Q: What does GGA-PBE give for a thin (001)-oriented layer of ordered Sn₀.₅Ge₀.₅O₂ (~8 Å thick ({101} of the parent tetragonal lattice))?
A: The electron affinity is 6.25 eV.

Q: What does optB88-vdW give for ReSb₄ [P1̄] (remark: doubtful: it includes the strain energy of another functional's geometry)?
A: The formation enthalpy is 0.35 eV per atom.

Task: estimate the GGA-PBE result for a (100) slab of ZrO₂ [P4₂/nmc] (d_slab = 7.2 Å).
Answer: mean nearest-neighbour distance 2.025 Å, vertical distance between the film's topmost and bottommost nuclei 5.706 Å and shortest interatomic contact 2.008 Å

Task: estimate the r2SCAN+D4 result for a neutral Sb vacancy (V_Sb) in BiSbSeTe₂ [P1̄] (pure-element reservoirs, 30-atom supercell) (remark: doubtful: it includes the strain energy of another functional's geometry).
Answer: formation enthalpy 2.26 eV

Task: estimate the rev-vdW-DF2 result for a 2D form of CrPCl [P3m1] (2-layer stack).
Answer: magnetic moment 0.67 μB/atom

Task: estimate the GGA-PBE result for a (010) slab of SnSi₃CGe₃ [Cm] (d_slab = 7.6 Å) (remark: doubtful).
Answer: work function Φ 4.49 eV

Task: estimate the GGA-PBEsol result for the neutral Ge self-interstitial (Geᵢ) in ordered Ge₀.₅Si₂.₅N₄ [Pm] (28 atoms/cell).
Answer: largest displacement magnitude among host-lattice atoms 0.221 Å

Q: What does GGA-PBEsol give for a (101̄0) slab of Mg₃Zn₂CdO₆ [P31m] (d_slab = 14.9 Å)?
A: The surface energy is 1.19 J m-2.

Task: estimate the GGA-PBE result for a (100) slab of TiIrO₄ [Cmmm] (d_slab = 12.8 Å).
Answer: near-Fermi-level density of states (DOS, window half-width ≈ 0.2 eV) 0.471 states/eV per atom

Q: What does r²SCAN give for S-site Cl (Cl_S) (next to 3 Mo) in ordered W₀.₅Mo₀.₅S₂ [P6̄m2] (25% Cl doping)?
A: The theoretical widest gap in the density of states around EF is 0.273 eV and the theoretical highest occupied to lowest unoccupied eigenvalue gap is 0.000 eV.
Experiment gives undoped W0.5Mo0.5S2 (alloy, P63/mmc) a band gap of 1.4 eV (photoluminescence at ambient conditions).

Q: What does GGA-PBE give for a neutral Sn vacancy (V_Sn) (7-fold site) in Ni₃PSn₂Cl [R3m] (28 atoms/cell)?
A: The mean radial displacement of the defect's first coordination shell (positive outward) is 0.135 Å and the largest displacement magnitude among host-lattice atoms is 0.156 Å.

Task: estimate the r²SCAN result for a 2D form of ZrSnS₄ [P2/m] (1 ML).
Answer: E_vac − E_VBM 6.90 eV

Task: estimate the SevenNet-0 (machine-learned potential) result for Ca₃SnTa₄O₁₄ [R3̄m].
Answer: formation enthalpy -2.88 eV per atom

Q: What does SevenNet-l3i5 (machine-learned potential) give for LiNbS₃ [R3̄]?
A: The lowest zone-centre optic mode frequency (negative when imaginary) is 75.95 cm-1.

Q: What does r²SCAN give for a (100) slab of θ-Al₂O₃ [C2/m] (d_slab = 17.4 Å)?
A: The E_vac − E_VBM is 7.12 eV.

Task: estimate the PET-OMat-S (machine-learned potential) result for a neutral In vacancy (site 1 of 4) in In3P2As [Pmm2] (24-atom cell, from the pure elements).
Answer: formation enthalpy 3.74 eV

Task: estimate the EAM (force field) result for PtFeCo₅Ni [Immm].
Answer: bulk modulus 180 GPa

Task: estimate the AM05 result for zincblende Sn₀.₅Ge₀.₅ (remark: doubtful).
Answer: near-Fermi-level density of states (DOS, window half-width ≈ 0.2 eV) 0.037 states/eV per atom

Task: estimate the GGA-PBEsol result for a (112̄0) slab of Ca₂Y₂CAs₂ [P6̄m2] (d_slab = 4.2 Å).
Answer: E_vac − E_VBM 2.98 eV

Task: estimate the PW91 result for a thin (010)-oriented layer of TiSi (thickness ~8 Å, Ta replacing the outermost Ti atoms).
Answer: near-Fermi-level density of states (DOS, window half-width ≈ 0.2 eV) 0.680 states/eV per atom

Task: estimate the SevenNet-l3i5 (machine-learned potential) result for the (11-20) surface of In3AsSb2 [P3m1] (9.0 Å film).
Answer: surface energy 0.29 J m-2

Q: What does GGA-PBEsol give for a (100) slab of CoB [Pnma] (d_slab = 7.6 Å)?
A: The surface energy is 3.53 J m-2.

Q: What does r²SCAN give for A15 Nb₃Si?
A: The theoretical energy band gap is 0.00 eV.
Measurements on it find a band gap of 0 eV (A15, a metal, no gap).

Q: What does GGA-PBEsol give for the (11-20) surface of Sr2OS [R-3m] (5.9 Å film)?
A: The theoretical energy band gap is 1.48 eV.